Simulation summary

When KCaP in P63/mmc is calculated with r2SCAN meta-GGA, the volumetric mass density is 2.42 g/cm3, the E_compound − E_competing phases is 114 meV atom⁻¹ and the cohesive energy per atom is 2.96 eV/atom. We ran r2SCANh on hexagonal Dy3CuSiSe7 in P63 (remark: 4f levels left out) and found that its calculated direct band gap is 2.70 eV. When tetragonal Tl2Sr2CoO7 in P-421m is calculated with r2SCAN meta-GGA, the net magnetic moment μ is 0.0 Bohr magnetons per atom. We ran DFT (PBE) on hexagonal HfNiGa in P-6m2 and found that its net magnetic moment μ is 0.0 Bohr magnetons per atom. Measurements on DyCuS2 (Pnma) find a volume of 20.95 Å³/atom (diffraction). When trigonal DyCuS2 in P3m1 is calculated with vdW-DF3-opt2, the mean atomic volume is 20 Å³ per atom. Experimentally, K2NaInP2 (Ibam) has a volume of 27.34 Å³/atom (diffraction). We ran r2SCAN meta-GGA on orthorhombic K2NaInP2 in Ibam and found that its mean atomic volume is 27 Å³ per atom. When LaRh2P2 in P4/nmm is calculated with r2SCAN meta-GGA, the mean atomic volume is 17 Å³ per atom. Measurements on Ag2Se (β, orthorhombic, P212121) find a band gap of 0.15 eV (bulk). When tetragonal silver selenide in P42/m is calculated with HSE06 hybrid DFT, the calculated bandgap is 1.5 eV. We ran r2SCAN+U on rhombohedral AgMnF3 in R-3 and found that its volumetric mass density is 4.97 g/cm3 and its E_compound − E_competing phases is 56 meV atom⁻¹. We ran HSE06 hybrid DFT on hexagonal cesium tetrafluoroborate in P63mc and found that its calculated bandgap is 9.2 eV. We ran r2SCAN meta-GGA on half-Heusler ThPtSn and found that its mean atomic volume is 26 Å³ per atom. When tetragonal calcium uranate in P4/mbm (spin polarisation off) is calculated with r2SCAN meta-GGA, the calculated bandgap is 2.3 eV. We ran r2SCAN meta-GGA on monoclinic TlSr(NO2)3 in Cm and found that its volumetric mass density is 3.93 g/cm3, its E_compound − E_competing phases is 171 meV atom⁻¹ and its cohesive energy per atom is 4.06 eV/atom. We ran r2SCAN meta-GGA on orthorhombic MnRuAs in Ima2 and found that its formation energy is -0.4 eV/atom. When monoclinic Ba2PaP3 in C2/m is calculated with r2SCAN+rVV10, the volumetric mass density is 5.58 g/cm3, the E_compound − E_competing phases is -55 meV atom⁻¹ and the cohesive energy per atom is 5.03 eV/atom. When TiAsI3Cl4 in P63mc is calculated with r2SCAN+D4, the net magnetic moment μ is 0.0 Bohr magnetons per atom. We ran r2SCAN+rVV10 on tetragonal BiOCl in P4/nmm and found that its shear modulus G is 34 GPa and its elastic modulus is 87 GPa. When monoclinic magnesium metaborate in C2/c is calculated with HSE06 hybrid DFT, the calculated bandgap is 7.1 eV. We ran r2SCAN+rVV10 on RbAlF4 in P4/mbm and found that its K0 is 57 GPa. When YCuS2 in P212121 is calculated with r2SCAN+rVV10, the K0 is 83 GPa. We ran r2SCAN+U on TiVO4 in P21 and found that its mean atomic volume is 9 Å³ per atom. When Cs2KGaF6 in Fm-3m is calculated with r2SCAN0, the calculated direct band gap is 10.14 eV, the volumetric mass density is 4.55 g/cm3 and the E_compound − E_competing phases is -37 meV atom⁻¹. When orthorhombic RbNiF4 in Pmma is calculated with r2SCAN+U, the mean atomic volume is 14 Å³ per atom. We ran HSE06 hybrid DFT on MgAlSiN3 in P21 and found that its calculated direct band gap is 5.80 eV.